We ran DFT-PBEsol on Ga2AlP3 (P3m1) (-1.2% biaxial strain in the (0001) plane) and found that its frequency of the lowest Γ-point optical mode (negative values denote imaginary frequencies) is 50.13 1/cm. We ran DFT-PBEsol on monoclinic ZrO2 (P21/c) (-2% isotropic strain within the (001) plane) and found that its electron effective mass m* is 1.48 m₀. We ran DFT-PBEsol on AlSb (F-43m) and found that its computed minimum vertical band gap is 1.500 eV. When AlSb (F-43m) is measured, the smallest direct gap is 2.22 eV (300 K). We ran DFT-r2SCAN on a sheet of FeS (uniaxially strained in-plane by -1.5%, normal to a shortest lattice vector) and found that its N(E) within ~0.2 eV of EF is 0.457 states/eV per atom. We ran PET-MAD-S 1.6 (machine-learned potential) on orthorhombic CdPbS2 (Pmmn) and found that its E_f is -0.7 eV/atom. When tetragonal Pb2CdSn3Te6 (P4/mmm) (uniaxial strain ∥ [110]: +1%, transverse dimensions constant) is calculated with DFT-PBE, the strain energy per atom is 1.038 meV per atom and the σ_uniaxial (tensile > 0) is 0.973 GPa. We ran PBE+U on tetragonal Ho2VPO8 (I-4m2) and found that its cell volume per atom is 13 Å^3/atom. We ran DFT-r2SCAN on Heusler Co2MnGa (Fm-3m) and found that its net magnetization is 1.1 Bohr magnetons per atom. When it is measured, the saturation moment per atom is 1 μB (L21 full Heusler, single crystal, SQUID magnetometry). We ran GFN1-xTB (tight binding) on orthorhombic ordered W0.25Mo0.75S2 (Pmm2) (remark: doubtful: it relaxed to a cell whose proportions differ from the given one's by over 8%; without LO-TO splitting) and found that its highest phonon wavenumber at q = 0 (without LO–TO splitting) is 429 1/cm. We ran GFN1-xTB (tight binding) on monoclinic ordered In0.5Ga0.5N (Cm) (uniaxial strain ∥ [001]: -4.5%, transverse dimensions constant) and found that its strain energy per atom is 13.59 meV per atom and its σ_uniaxial (tensile > 0) is -6.539 GPa. When tetragonal AgCuSn (I4mm) (16 GPa) is calculated with DFT-r2SCAN, the N(E) within ~0.2 eV of EF is 0.235 states/eV per atom and the average electron speed at the Fermi level is 11.16 10⁵ m/s. We ran PBE+D3(BJ) on NbW3Se6Te2 (Pm) (+1.6% uniaxial strain along [010]) and found that its unit cell dimension a is 5.815 Å, its b lattice parameter is 3.426 Å, its cell parameter along the c axis is 12.94 Å, its theoretical density is 8.848 g/cm3, its average distance from each atom to its closest neighbor is 2.573 Å and its shortest Te–X distance (X in the first shell) is 2.724 Å. When rhombohedral NaPO3 (R3m) (fixed AgPO3 cell) is calculated with DFT (LDA), the electron effective mass m* is 0.57 m₀. When trigonal Cu2InScO4 (P-3m1) (+0.75% isotropic strain within the (11-20) plane) is calculated with DFT-PBE, the cell volume per atom is 14 Å^3/atom. When RuPdNi2Ge4 (Pm) is calculated with DFT (LDA), the N(E) within ~0.2 eV of EF is 0.325 states/eV per atom. When hexagonal InTe (P63/mmc) is calculated with PBE+D3(BJ), the theoretical density is 5.680 g/cm3, the average distance from each atom to its closest neighbor is 2.825 Å, the unit cell dimension a is 4.314 Å, the cell parameter along the c axis is 17.59 Å and the mean Te-site bond distance (CN = 3) is 2.860 Å. As measured, InTe (tetragonal, I4/mcm) has a density of 6.29 g/cm³.